Computed values

## CsP2TlZn2 (space group P-3m1, #164)
r2SCAN results
average electron effective mass: 0.30 mₑ

## CoSc (space group Cmcm, #63)
r2SCAN results
density of electronic states g(E) within roughly 0.2 eV on either side of the Fermi level: 0.850 states/eV per atom
average band velocity magnitude at E_F: 1.795 10⁵ m/s

## Al2LaO6Y (space group Imm2, #44), at 3 GPa
PBEsol results
atomic volume: 10 Å³ per atom

## vacancy-ordered double perovskite Br6Cs2Pt (space group Fm-3m, #225)
M06-HF results
theoretical smallest direct gap: 7.249 eV
expt.: optical gap = 1.88 eV (powder)

## HgK2Se4Sn (space group I-42m, #121)
PBEsol results
remark: doubtful
average electron effective mass: 0.22 mₑ

## CoN5Zr4 (space group I4/m, #87), spins alternating (101) planes
r2SCAN results
total magnetic moment per atom: 0.0 μB/atom

## C8H12 (space group C2/c, #15), at 6 GPa
rVV10 results
lowest zone-center optical phonon frequency (negative if imaginary): 110.0 cm^-1

## MnTe4Zn3 (space group R3m, #160), spins parallel
r2SCAN results
atomic volume: 29 Å³ per atom

## Mg2Se4Si (space group Fd-3m, #227)
optPBE-vdW results
atomic volume: 23 Å³ per atom

## Co2Ga2Ir2MnZn (space group P4mm, #99)
HISS results
remark: doubtful
atomic volume: 14 Å³ per atom

## ordered Sn0.5Ge0.5Se0.25Te0.75 (space group Cm, #8), +3% shear strain between [010] and [001]
HSE06@PBE results
theoretical smallest direct gap: 0.744 eV

## Al2Fe9Zn (space group P-3m1, #164)
PET-OMat-S (machine-learned potential) results
lowest zone-center optical phonon frequency (negative if imaginary): 120.6 cm^-1